## monoclinic Nb2W2CN2 [C2, monoclinic], C2 ordering
HSEsol results
remark: doubtful: it includes the strain energy of another functional's geometry
configurational energy (Imm2 ordering taken as zero): -12.39 meV/atom

## Mn2RuC6P6 [P-31m]
MACE-MPA-0 (machine-learned potential) results
frequency of the lowest Γ-point optical mode (negative values denote imaginary frequencies): -78.20 1/cm

## tetragonal MnFe5In4 [P4/mmm, tetragonal]
HISS results
remark: doubtful: the cell isn't fully relaxed
DOS near EF (about ±0.2 eV): 0.241 states/eV per atom
DOS spin polarization near EF: -2.44 %
highest spin magnetic moment among all atomic sites: 4.272 μ_B

## monoclinic Pt3AgRu4 [P2/m, monoclinic]
PBEsol+DMFT results
largest persistent d-electron local moment in the paramagnet: 0.235 μ_B
largest instantaneous d-shell magnetic moment: 1.617 μ_B
effective mass enhancement: 1.192

## Cs4CdZnSi2 [C2/m]
revTPSS results
calculated min. direct gap: 0.469 eV

## MgCu2SiS2TeSe [P1]
DD-PBE0 results
calculated Eg: 1.85 eV

## PbFBr, sheet
HSE06 hybrid DFT results
ionization energy: 7.87 eV

## rhombohedral KNa2YCl6 [R3, rhombohedral]
DFT (PBEsol) results
mean atomic volume: 27.5 Å³/atom

## monoclinic K2NiPbO4 [P2/m, monoclinic], ↑↓↑↓ spin stacking of (001) planes
r2SCAN meta-GGA results
unit cell dimension a: 5.559 angstrom
unit cell dimension b: 3.326 angstrom
c: 6.308 angstrom
ρ: 6.070 g/cm3
mean NN distance: 2.264 angstrom

## tetragonal Mg2SnTe4 [I-42m, tetragonal]
RS-DDH results
calculated Eg: 1.86 eV

## monoclinic Ni2ZnSi2 [C2/m, monoclinic]
HSE06 hybrid DFT results
remark: without LO-TO splitting
highest optical phonon frequency at Γ: 397 1/cm

## C8H8Br4 [P21/c], at 1.5 GPa
r2SCAN+D3(BJ) results
hole eff. mass (directional harmonic avg.): 1.332 m_0

## monoclinic C5FeO5 [C2/c, monoclinic], P = 1 GPa
rVV10 results
mean atomic volume: 14.1 Å³/atom
observed: C5FeO5 (C2/c) at ambient pressure: volume 16.01 Å³/atom (diffraction)

## In3CuO [P4/mbm]
DFT (PBEsol) results
mean atomic volume: 19.0 Å³/atom

## monoclinic Pd3Fe7 [C2/m, monoclinic], ↑↓↑↓ spin stacking of (010) planes
r2SCAN+rVV10 results
total magnetic moment per atom: 0.00 μB per atom

## trigonal Pb5CdSe3Te3 [P3m1, trigonal], (11-20) in-plane biaxial strain of -4.5%, no out-of-plane cell relaxation
DFT-LDA results
calculated min. direct gap: 0.346 eV

## triclinic BaSi7P10 [P1, triclinic]
HSE06 hybrid DFT results
formation energy: -0.35 eV/atom

## Ni3Co [P63/mmc]
PBEsol+DMFT results
largest persistent d-electron local moment in the paramagnet: 1.216 μ_B
largest instantaneous d-shell magnetic moment: 1.727 μ_B
effective mass enhancement: 2.485

## trigonal ordered Cd0.5Zn0.5BeS2 [P3m1, trigonal]
DFT (PBEsol) results
remark: without LO-TO splitting
highest optical phonon frequency at Γ: 618 1/cm

## orthorhombic ScHfYTi5 [Amm2, orthorhombic]
DFT (PBEsol) results
mean atomic volume: 19.5 Å³/atom

## Li2GaMnSe4 [P2/m], spins ferromagnetic
HSE06 hybrid DFT results
highest spin magnetic moment among all atomic sites: 4.116 μ_B

## delafossite copper gallium oxide, under +3.38% shear between [1-100] and [0001]
GW (G₀W₀@HSE06) results
calculated Eg: 2.86 eV
observed: unstrained CuGaO2 (R-3m): band gap 2.55 eV (powder, optical absorption)

## tetragonal Lu3O4I [P4/mmm, tetragonal]
PET-MAD-S 1.6 (machine-learned potential) results
mean atomic volume: 16.6 Å³/atom

## orthorhombic RhCu2 [Cmcm, orthorhombic]
r2SCAN-L results
formation energy: 0.07 eV/atom